First-principles data

cubic BGeMn3 (space group Pm-3m); DFT (r2SCAN); volume 13.8 Å³/atom
rhombohedral Fe2GaIrO6 (space group R3); DFT (r2SCAN); volume 10.2 Å³/atom
monoclinic CoNbO4 (space group C2/m); DFT (PBE); volume 12.0 Å³/atom; vs measured: volume 11.76 Å³/atom (diffraction)
monoclinic FeO6Sr2Tc (space group C2/m); DFT (r2SCAN); volume 12.1 Å³/atom
orthorhombic CsCu2Se4V (space group Ama2); DFT (r2SCAN); volume 26.9 Å³/atom
tetragonal CeSiTi (space group P4/nmm); DFT (PBE); volume 20.9 Å³/atom
tetragonal I2InLi (space group I4/mcm); hybrid DFT (HSE06); volume 33.5 Å³/atom
BaSr2SnSe4 (space group R-3m); r²SCAN+rVV10; volume 31.1 Å³/atom